How well do first-principles methods describe KHCO3 (P21/c)?

Volume. Calculations give 13.2 Å³/atom with PBE0, 12.14 Å³/atom with r2SCAN+rVV10 and 12.58 Å³/atom with the RPA on the volume (on r2SCAN's orbitals). In the lab it is 12.78 Å³/atom (diffraction) and 12.80 Å³/atom (diffraction).

Formation energy. Calculations give -1.664 eV/atom with r2SCAN+rVV10 and -1.589 eV/atom with PBE0. In the lab it is -229.3 kcal/mol, or -1.657 eV/atom (formation enthalpy, 298 K) and -963.2 kJ/mol, or -1.664 eV/atom (formation enthalpy, 298 K).

Density. Calculations give 2.28 g/cm³ with r2SCAN+rVV10 and 2.1 g/cm³ with PBE0. Measurements give 2.17 g/cm³ (kalicinite), 2.168 g/cm³ (kalicinite, synthetic), 2.15 g/cm³ (kalicinite, calculated from X-ray cell) and 2.2 g/cm³.